At the HSE12s level, an In-for-Si substitution (next to 1 Ge, 4 Si and 5 W) in W₃GeSi₅ (No. 42) (1 in 15) shows a density of states N(E) averaged over approximately EF ± 0.4 eV of 0.169 states/eV per atom.
According to HSE06 hybrid DFT, Se substituting for O in antiperovskite Ba3SnO (Pm-3m) (1 in 8) has a ΔE_sub of 2.52 eV.
According to EAM (force field), Ni₂AuCu (1 1 0) (No. 99) (5.7 Å film) has a surface energy σ of 1.43 J/m^2.
According to r2SCAN0, KRbSn2S3 (R-3m) has a computed bandgap of 1.92 eV.
According to PET-OMAD-S (machine-learned potential), neutral Zn on the Ca site (12-fold site) in Ca₂Ag₅Zn₂ (No. 123) (36-atom cell, from the pure elements) has a defect formation energy of 0.58 eV.
At the DFT (PBEsol) level, MgAuAg₃ (1 1 0) (No. 63) (7.9 Å film) (remark: doubtful: the k-mesh, or the interpolation on it, may be too coarse) shows an electron work function of 4.18 eV.
According to MVS, SrMg₅Y₄ (No. 123) has a density of states N(E) averaged over approximately EF ± 0.4 eV of 0.807 states/eV per atom.
At the HSE06 hybrid DFT level, AgCu₅Zn₄ (No. 123) (remark: doubtful: it includes the strain energy of another functional's geometry) shows an enthalpy of formation of -0.07 eV per atom.
According to AM05, Cu2CdSiS2Se2 (P1) has a CBM effective mass of 0.14 mₑ.
According to HISS+SOC, CsKPdH₄ (1 0 0) (No. 119) (6.1 Å film) has a computed smallest valence-to-conduction band gap at the same k-point of 4.556 eV.
At the DFT (PBEsol) level, a Pb-for-As substitution (site 1 of 2) in Hf₂As (No. 157) (1 in 9) shows a ΔE_sub of 2.96 eV.
At the DFT (PBEsol) level, a neutral Pd vacancy (site 1 of 3) in Sr2Pd4SnSb3 (P-4m2) (30-atom cell) shows a density of states N(E) averaged over approximately EF ± 0.4 eV of 0.498 states/eV per atom.
At the HSE06 hybrid DFT level, SrPb2Te3 (P-3m1) shows a computed largest Eg near the Fermi energy of 1.714 eV and a computed E_gap (HOMO-LUMO) of 1.714 eV.
At the HSE06 hybrid DFT level, TaNbVW (1 1 0) (No. 216) (4.5 Å film) shows a density of states N(E) averaged over approximately EF ± 0.2 eV of 1.293 states/eV per atom.
According to HSE06 hybrid DFT, Sb substituting for Ge (next to 2 Ni and 1 Pt) in Zr2PtNiGe4 (Pm) (1 in 16) has a density of states N(E) averaged over approximately EF ± 0.4 eV of 0.391 states/eV per atom.
At the GW (G0W0@PBEsol) level, SrLaAsS (112̄0) (No. 160) (8.6 Å film) shows a computed bandgap of 2.05 eV.
According to HSE06 hybrid DFT, delta-Y₄Zr₃O₁₂ (0001) (8.8 Å film) has a mean NN distance of 2.078 Å, a slab thickness between the outermost nuclei of 6.876 Å and a shortest nearest-neighbor distance of 2.002 Å.
According to mBEEF, a neutral vacancy on the As sublattice (next to 4 Al) in GaAl₃N₂As₂ (No. 156) (32-atom cell) has a density of states N(E) averaged over approximately EF ± 0.4 eV of 0.103 states/eV per atom.
At the r2SCAN+SOC level, TaPt₂ (No. 71) shows a volume of 15.8 Å³/atom. In experiments on TaPt2 (Cmcm), the volume is 15.90 Å³/atom (diffraction).
At the HISS level, a (100) slab of ordered In₀.₂₅Ga₀.₇₅ (about 8 Å thick ({110} on the underlying tetragonal axes)) shows a computed bandgap of 0.00 eV.
According to BEEF-vdW, a Mg-for-In substitution in Zr₆CoIn₂ (No. 189) (25% Mg) has a density of states N(E) averaged over approximately EF ± 0.4 eV of 1.185 states/eV per atom.
At the rev-vdW-DF2 level, a Hg-for-In substitution (next to 1 As and 5 Sb) in In₇As₃Sb₄ (No. 12) (1 in 21) (remark: doubtful: it includes the strain energy of another functional's geometry) shows a ΔE_sub of 0.39 eV.
According to DD-RSH-CAM, a neutral vacancy on the Mn sublattice in Rb₃MnH₅ (No. 140) (36-atom cell) (remark: not the ground state) has a total magnetic moment per cell of 13 μB and a largest atomic spin magnetic moment of 4.604 μB.
At the MS-B86bl level, VCr (1 1 1) (No. 227) (10.0 Å film) (remark: doubtful: it includes the strain energy of another functional's geometry) shows a surface energy σ of 3.39 J/m^2.